Computed values

| Compound | Symmetry | experimental value | Method | Remark | Result |
|---|---|---|---|---|---|
| U2Pt5In4 | No. 164 | - | r²SCAN | - | largest atomic moment 2.25 μB; magnetisation 0.00 T; size of the spin polarisation at Fermi level 0.0 %; lead of parallel spins over the best other order -59 meV per magnetic atom |
| Cs2NaMoF6 | Fm-3m | - | r²SCAN | - | largest atomic moment 1.72 μB; magnetisation 0.00 T; lead of parallel spins over the best other order 0.0 meV per magnetic atom |
| MnTi6TeO16 | No. 47 | - | r2SCAN+U | - | largest atomic moment 4.01 μB; magnetisation 0.00 T; lead of parallel spins over the best other order -9 meV per magnetic atom |
| Mg5Ni2O6(OH)2 | No. 139 | - | r2SCAN+U+rVV10 | - | largest atomic moment 1.64 μB; magnetisation 0.00 T; lead of parallel spins over the best other order -130 meV per magnetic atom |
| CoO2 | No. 115 | - | r2SCAN+U+rVV10 | - | largest atomic moment 2.15 μB; magnetisation 0.00 T; size of the spin polarisation at Fermi level 0.0 %; lead of parallel spins over the best other order -291 meV per magnetic atom |
| KCrSe2 | No. 166 | saturation moment per atom = 0.6825 μB (in a saturating field, 2 K, vibrating-sample magnetometry) | r²SCAN | the magnetic order is undecided | largest atomic moment 3.01 μB; magnetisation 0.37 T; lead of parallel spins over the best other order 0.0 meV per magnetic atom |
| NpRh2Al | I4/mmm | - | r²SCAN | - | largest atomic moment 3.20 μB; magnetisation 0.00 T; size of the spin polarisation at Fermi level 0.0 %; lead of parallel spins over the best other order -25 meV per magnetic atom |
| Nb2Co3Ga2 | R3m | - | r²SCAN | - | largest atomic moment 1.36 μB; magnetisation 0.00 T; size of the spin polarisation at Fermi level 0.0 %; lead of parallel spins over the best other order -17 meV per magnetic atom |
| filled skutterudite CeFe4As12 | - | - | r²SCAN | - | largest atomic moment 0.69 μB; magnetisation 0.00 T; size of the spin polarisation at Fermi level 100 % |
| Cu2PdO3 | No. 15 | - | r²SCAN | - | largest atomic moment 0.59 μB; magnetisation 0.00 T; lead of parallel spins over the best other order -32.2 meV per magnetic atom |
| Sr4MnO5 | C2/m | - | r2SCAN+U | - | largest atomic moment 3.82 μB; magnetisation 0.00 T; lead of parallel spins over the best other order -89 meV per magnetic atom |
| Mn2Sb2O5 | C2 | - | r2SCAN+U | - | largest atomic moment 3.99 μB; magnetisation 0.00 T; lead of parallel spins over the best other order -64.4 meV per magnetic atom |
| CoTeO4 | No. 109 | - | r2SCAN+U | - | largest atomic moment 2.58 μB; magnetisation 0.00 T; size of the spin polarisation at Fermi level 0.0 %; lead of parallel spins over the best other order -13 meV per magnetic atom |
| pyroxmangite (MnSiO3) | - | - | r2SCAN+U | the magnetic order is undecided | largest atomic moment 4.25 μB; magnetisation 0.43 T; lead of parallel spins over the best other order -5 meV per magnetic atom |
| LiEuSb | Pnma | - | GGA-PBE | - | largest atomic moment 6.84 μB; magnetisation 1.05 T; size of the spin polarisation at Fermi level 100 %; lead of parallel spins over the best other order 19 meV per magnetic atom |
| Ba2CrOsO6 | No. 225 | - | r²SCAN | - | largest atomic moment 2.28 μB; magnetisation 0.00 T; lead of parallel spins over the best other order -282 meV per magnetic atom |
| Li3FeNbO5 | No. 1 | - | r2SCAN+U | - | largest atomic moment 3.45 μB; magnetisation 0.00 T; lead of parallel spins over the best other order -20 meV per magnetic atom |
| tetragonal Sr2NiWO6 | - | ordered moment = 1.9 μB (tetragonal B-site ordered double perovskite, for Ni, 1.5 K, neutron powder diffraction) | r²SCAN | - | largest atomic moment 1.66 μB; magnetisation 0.00 T; lead of parallel spins over the best other order -24 meV per magnetic atom |
| KCr3S5 | C2/m | - | GGA-PBE | - | largest atomic moment 2.51 μB; magnetisation 0.00 T; lead of parallel spins over the best other order -50 meV per magnetic atom |
| LuVO3 perovskite | - | ordered moment = 1.2 μB (single crystal, for V, single-crystal neutron diffraction and spherical neutron polarimetry) | GGA-PBE | - | largest atomic moment 1.47 μB; magnetisation 0.42 T; size of the spin polarisation at Fermi level 100 %; lead of parallel spins over the best other order 12 meV per magnetic atom |
| Rb3Mo2Cl9 | No. 160 | - | r²SCAN | - | largest atomic moment 1.97 μB; magnetisation 0.18 T |
| KNiCl3 | No. 74 | - | r2SCAN+rVV10 | - | largest atomic moment 1.52 μB; magnetisation 0.00 T; lead of parallel spins over the best other order -196 meV per magnetic atom |
| TcMnSn4 | No. 97 | - | r²SCAN | - | largest atomic moment 3.53 μB; magnetisation 0.33 T; size of the spin polarisation at Fermi level 8 %; lead of parallel spins over the best other order 6.7 meV per magnetic atom |
| CrGeO4 | No. 88 | - | HSE | - | largest atomic moment 1.73 μB; magnetisation 0.42 T; lead of parallel spins over the best other order 16 meV per magnetic atom |
| CsV2F6 | No. 74 | - | r²SCAN | - | largest atomic moment 1.94 μB; magnetisation 0.41 T; size of the spin polarisation at Fermi level 100 % |
| GdMgAg | P-62m | - | GGA-PBE | - | largest atomic moment 7.05 μB; magnetisation 0.00 T; size of the spin polarisation at Fermi level 0.0 %; lead of parallel spins over the best other order -9 meV per magnetic atom |
| Ag2ReI6 | No. 189 | - | r2SCAN+rVV10 | - | largest atomic moment 1.90 μB; magnetisation 0.00 T; lead of parallel spins over the best other order -13 meV per magnetic atom |
| Li4AlCr3O8 | No. 10 | - | r2SCAN+U | - | largest atomic moment 2.41 μB; magnetisation 0.00 T; lead of parallel spins over the best other order -50 meV per magnetic atom |
| Mn2Se2O7 | No. 5 | - | r2SCAN+U+rVV10 | - | largest atomic moment 3.27 μB; magnetisation 0.00 T; lead of parallel spins over the best other order -44 meV per magnetic atom |
| Mn(AsF6)2 | No. 122 | - | r2SCAN+U | the magnetic order is undecided | largest atomic moment 4.34 μB; magnetisation 0.00 T; lead of parallel spins over the best other order 0.0 meV per magnetic atom |
| LiV2O4 | P41 | - | r2SCAN+U | - | largest atomic moment 1.38 μB; magnetisation 0.50 T; lead of parallel spins over the best other order 8 meV per magnetic atom |
| shandite-type Ni3Pb2Se2 | R-3m | - | r²SCAN | - | largest atomic moment 0.11 μB; magnetisation 0.03 T; size of the spin polarisation at Fermi level 42 %; lead of parallel spins over the best other order 1 meV per magnetic atom |